Zn2Ga2Sn in P-3m1 / DFT (PBEsol) / volume 19.6 Å³ per atom
Ti₂BC in Amm2 / MS-PBEl / volume 9.9 Å³ per atom
Al₂TaTi in Cmmm / BEEF-vdW / volume 16.5 Å³ per atom
PdRb₂F₆ in P3̄m1, at a pressure of 5 GPa / SevenNet-l3i5 (machine-learned potential) / volume 15.0 Å³ per atom; vs experimental value: PdRb2F6 (Fm-3m) at ambient pressure: volume 17.48 Å³/atom (diffraction)
PdNiGe in P4/nmm, +1% uniaxial strain along [110] / DFT (LDA) / volume 13.1 Å³ per atom
antiperovskite Sr₃NSb, -2% isotropic strain within the (001) plane / GAM / volume 28.6 Å³ per atom
ZnCd₃Se₃Te in Cm / Stillinger-Weber (force field) / volume 27.8 Å³ per atom
K₃H₂F in P3̄m1 / PBEsol+D3(BJ)-ATM / volume 19.5 Å³ per atom